Hf3Ti3CN2 (space group P31m) / DFT (PBEsol) / ΔHf -1.1 eV/atom
Ca4Ir2RhPtN4 (space group Fmmm) / PET-OMat-S (machine-learned potential) / ΔHf -0.7 eV/atom
Zr3VSb2As2 (space group P-6m2) / rMS-RPBEl / net spin moment 0.2 μB/atom
Nb2Ni2Zn3 (space group C2/m), -1% uniaxial strain along [010] / DFT (r2SCAN) / a 8.703 Å / cell parameter along the b axis 3.888 Å / lattice parameter c 6.221 Å / density 8.476 g/cm³ / mean distance to the closest neighbouring atom 2.446 Å / shortest Ni nearest-neighbour distance 2.412 Å
In3S4 (space group C2/m) / HSE12s / V/N 23 Å³ per atom [experiment: In3S4 (Fd-3m): volume 22.02 Å³/atom (diffraction)]
Co5O8 (space group F-43m) / PET-OMat-S (machine-learned potential) / Hill shear modulus 59.94 GPa / Young's modulus E in the Hill approximation 157.4 GPa / elastic constant C11 196.3 GPa / elastic constant C12 112.0 GPa / elastic constant C44 75.89 GPa / Poisson's ratio (Voigt–Reuss–Hill average) 0.313
Co2Se3 (space group P21/m), -0.5% uniaxial strain along [001] / PET-OMat-S (machine-learned potential) / E_strained − E_unstrained 0.089 meV per atom / applied uniaxial stress (σ > 0 for tension) -0.320 GPa
TiTe3 (space group P4/mmm), biaxially strained by -2% in the (110) plane / PBEsol+SOC / DOS within ~0.2 eV of EF 1.063 states/eV per atom / largest single-site spin moment (m_max) 1.486 μ_B / largest magnitude of the atomic orbital moment μL 0.004 μ_B
LuScSi2 (space group Amm2) / hybrid DFT (HSE06) / lowest Γ-point phonon frequency excluding acoustic modes (imaginary reported as negative) 156.8 cm⁻¹
VMo2TaO8 (space group P3m1) / r²SCAN+rVV10 / V/N 11 Å³ per atom
InAlTe2 (space group R-3m) / PET-OMAD-S (machine-learned potential) / lowest Γ-point phonon frequency excluding acoustic modes (imaginary reported as negative) 72.17 cm⁻¹
Cr6IrRh (space group Pm-3), +2% biaxial strain in the (001) plane / DFT (PBEsol) / V/N 12 Å³ per atom